Task: estimate the LDA result for cubic V₃Al (Pm-3n, #223).
Answer: density of electronic states g(E) within roughly 0.2 eV on either side of the Fermi level 1.928 states/eV per atom

Task: estimate the LDA result for tetragonal Rb₂NbSeCl₅ (I4mm, #107) (remark: doubtful).
Answer: directionally averaged hole effective mass (harmonic mean) 1.545 m₀

Q: What does HSE06+D3 give for C30H18 (C2/c)?
A: The volume is 10 Å3/atom.
In experiments on it, the volume is 10.65 Å³/atom (296 K, diffraction).

Task: estimate the HSE06 result for trigonal Sr₅PbTe₆ (P-31m, #162).
Answer: E_form -1.6 eV/atom

Q: What does r2SCAN give for a free-standing 2D crystal of Ge₂Bi₂S₅ (constrained to the Ge₂Bi₂Se₅ lattice)?
A: The electron affinity χ is 5.5 eV.

Task: estimate the PET-OMat-S (machine-learned potential) result for La2Ni3ZnSb4 (P-4m2) (-0.5% uniaxial strain along [110]).
Answer: volume 21 Å3/atom

Task: estimate the PBEsol result for tetragonal Sc₄AlInSi₄ (P4/m, #83) ([110]–[001] shear strain: +2.25%).
Answer: density of electronic states g(E) within roughly 0.2 eV on either side of the Fermi level 0.356 states/eV per atom, strain energy per atom 2.614 meV atom⁻¹ and shear stress τ 2.117 GPa

Q: What does SevenNet-0 (machine-learned potential) give for Cu8AgAu (P2/m)?
A: The volume is 13 Å3/atom.